Calculated properties

* monoclinic ordered PbCd₃Se₃.₅S₀.₅ (Cm), at the lattice parameters of Pb₂Sn₆Se₇S: DFT-PBEsol computed smallest valence-to-conduction band gap at the same k-point 0.308 eV
* tetragonal RuRh₂Al₃ (P4/mmm): PET-OMat-S (machine-learned potential) (remark: without LO-TO splitting) highest-frequency Γ mode without LO–TO splitting 372 cm⁻¹
* hexagonal ZrO: DFT (LDA) (remark: doubtful: it includes the strain energy of another functional's geometry) formation energy per atom -3.1 eV/atom
* Mg2Ta2O7 (C2/m): TPSS strong optical absorption onset E_onset at 10 μm⁻¹ 4.691 eV, optical reflectivity at a wavelength of 589 nm 11.15 %, RI at 589 nm 2.002, k at 589 nm 0.000, RI at 193 nm 2.305, k at 193 nm 0.628
* WGeO4 (P4/mmm), at 3 GPa: DFT-r2SCAN V/N 10 Å^3/atom
* rhombohedral IrCo₄Ni₂ (R3m): DFT-r2SCAN lattice constant a 2.551 angstrom, lattice constant c 42.69 angstrom, ρ 11.29 g/cm³, average nearest-neighbour interatomic distance 2.470 angstrom, distance from cobalt to the closest atom in its first coordination shell 2.445 angstrom, distance from Co to its farthest first-shell neighbor 2.626 angstrom
* monoclinic Ca₂GaSe₄ (P2₁/c): PET-OMat-S (machine-learned potential) arithmetic mean of the Voigt and Reuss shear moduli 16.44 GPa, aggregate Young's modulus Y (VRH) 41.50 GPa, ν_VRH 0.262, longitudinal wave speed cL in a polycrystal 3.505 km s⁻¹, transverse wave speed cT in a polycrystalline solid 1.990 km s⁻¹, elastic-constant Debye temperature TD 220.6 K
* HfTiNbSn (P4mm), +1.6% biaxial strain in the (001) plane: DFT-r2SCAN V/N 20 Å^3/atom
* triclinic LiMnPO₅ (P1̄): DFT-HSE06 computed smallest valence-to-conduction band gap at the same k-point 2.709 eV, maximum local spin moment 2.789 Bohr magnetons
* rhombohedral ZnSnN₂ (R3m), initial structure: R3m: SevenNet-0+D3(BJ) (machine-learned potential) formation energy per atom 0.0 eV/atom
* trigonal Tl₂Te (P3̄m1), +4.5% (0001) biaxial strain: DFT-HSE06 computed energy band gap 0.6 eV
* rhombohedral CoNi₂Si₄ (R3̄m): DFT (LDA) V/N 12 Å^3/atom
* rhombohedral Cd₆ZnS₂Se₅ (R3m), -1.2% (0001) biaxial strain: DFT-PBEsol conduction-band effective mass 0.07 m₀
* orthorhombic C₃H₅Br₅NNb (Pna2₁), at the lattice parameters of C₃H₅Cl₅NNb: rVV10 (remark: without LO-TO splitting) highest-frequency Γ mode without LO–TO splitting 3069 cm⁻¹
* BaSrIn2Sb2 (P-3m1): DFT-PBEsol formation energy per atom -0.6 eV/atom
* orthorhombic BaAg₂SiTe₃Se (Cmm2): DFT-r2SCAN formation energy per atom -0.7 eV/atom
* monoclinic Bi₂S₃O₁₀ (C2/c): MACE-MPA-0 (machine-learned potential) (remark: without LO-TO splitting) highest-frequency Γ mode without LO–TO splitting 1038 cm⁻¹
* NiSi2P3 (Cc): DFT-r2SCAN average DOS within approximately ±0.4 eV of the Fermi level 0.352 states/eV per atom, energy per atom referenced to the Imm2 atomic arrangement 22.54 meV atom⁻¹
* tetragonal Cs₂TaOCl₅ (I4mm): DFT-PBEsol (remark: without LO-TO splitting) highest-frequency Γ mode without LO–TO splitting 901 cm⁻¹
* orthorhombic CuAg₅ (Cmmm), -3% (001) biaxial strain: DFT-PBEsol V/N 16 Å^3/atom
* trigonal BaSn₂Te₃ (P3̄m1), ordered, space group P3̄m1, 17% unlike pairs: DFT-r2SCAN computed energy band gap 0.6 eV
* triclinic Al₂SbAsS₆Se₂ (P1): DFT-PBEsol (remark: doubtful) directionally averaged hole effective mass (harmonic mean) 1.002 m₀
* Cd2SnSiP4 (I-4): DFT-r2SCAN formation energy per atom -0.2 eV/atom
* double perovskite LiLa₂NbO₆: DFT-r2SCAN lattice constant a 5.615 angstrom, cell parameter along the b axis 5.768 angstrom, lattice constant c 9.701 angstrom, ρ 6.116 g/cm³, average nearest-neighbour interatomic distance 2.083 angstrom, conventional unit cell angle β 125.1 deg [expt.: a = 5.616, b = 5.767 Å (293 K, neutron powder diffraction, on the paper's own axes)]
* CrB-type MoB: AM05 (remark: doubtful: the k-mesh, or the interpolation on it, may be too coarse) average DOS within approximately ±0.2 eV of the Fermi level 0.461 states/eV per atom, avg. Fermi velocity vF 5.651 10⁵ m/s
* rhombohedral ordered BiSbS₀.₅Te₂.₅ (R3m): v2-sregTM computed smallest valence-to-conduction band gap at the same k-point 0.563 eV
* Cd4Pd2GaAl (P-6m2), +2.4% biaxial strain in the (0001) plane, other dimensions held: DFT-r2SCAN (remark: doubtful) total energy per atom referenced to zero strain 14.10 meV atom⁻¹
* Li2MgI4 (Imma): PET-MAD-S 1.6 (machine-learned potential) V/N 30 Å^3/atom
* VRe (Imma): DFT-r2SCAN lattice constant a 3.022 angstrom, cell parameter along the b axis 4.240 angstrom, lattice constant c 8.634 angstrom, ρ 14.24 g/cm³, average nearest-neighbour interatomic distance 2.604 angstrom, minimum distance from Re to any other atom 2.604 angstrom
* Bi4As2Te3 (P-3m1): r2SCAN+D3(BJ) V/N 31 Å^3/atom
* orthorhombic Ti₅In₃ (Cmmm): PET-MAD-S 1.6 (machine-learned potential) bulk elastic modulus 94 GPa
* C10H7Sb3 (P-1), at 3 GPa: HSE06+D3(BJ) computed energy band gap 0.2 eV